rev-vdW-DF2 gives SnMgSe2 [P4mm] (under 4 GPa) a V/N of 23.1 Å^3/atom.
PBE predicts that WTiO4 [Pmn21] has a V/N of 11.0 Å^3/atom.
PBE+D3(BJ) gives β-indium monoselenide a V/N of 29.5 Å^3/atom.
PBEsol gives Fe2SnSi [P-6m2] a V/N of 14.7 Å^3/atom.
PBE predicts that Sr2RuNbO6 [P4/mmm] (+3% biaxial strain in the (001) plane) has a V/N of 13.6 Å^3/atom.
PET-OMAD-S (machine-learned potential) gives L12 Pd3Sn a V/N of 15.7 Å^3/atom. Measurements on it find a volume of 15.71 Å³/atom (diffraction).
MACE-MPA-0+D3(BJ) (machine-learned potential) predicts that CdSnZn2O4 [Imm2] (at 5 GPa) has a V/N of 13.8 Å^3/atom.
PBE predicts that Li2TaNbO6 [R3] has a V/N of 11.5 Å^3/atom.
PET-MAD-S 1.6 (machine-learned potential) gives Ca4PdO6 [R-3c] (-3.6% biaxial strain in the (0001) plane) a V/N of 12.0 Å^3/atom.
CHGNet 0.3.0 (machine-learned potential) gives Ga2AlN3 [P3m1] (-1.5% uniaxial strain along [11-20]) a V/N of 11.3 Å^3/atom.
revPBE predicts that BaPb [Cmcm] has a V/N of 43.6 Å^3/atom.
PBEsol predicts that Ti2SC MAX phase has a V/N of 12.1 Å^3/atom. When Ti2SC (P63/mmc) is measured, the volume is 12.49 Å³/atom (diffraction).